Simulation summary

Ca3AsF3 (Pm-3m) was studied in DFT (PBEsol), where its volume equals 21.6 Å³/atom. Within optB88-vdW, Cu4As2Se (P-6m2) is found to have a volume of 19.5 Å³/atom. Within GFN1-xTB (tight binding), GaS₈W₄ (F4̄3m, No. 216) is found to have a volume of 17.9 Å³/atom. Within DFT (PBEsol), wurtzite aluminum antimonide (wurtzite-type initial configuration) is found to have a volume of 30.2 Å³/atom. In experiments on AlSb (F-43m), the volume is 28.86 Å³/atom (diffraction).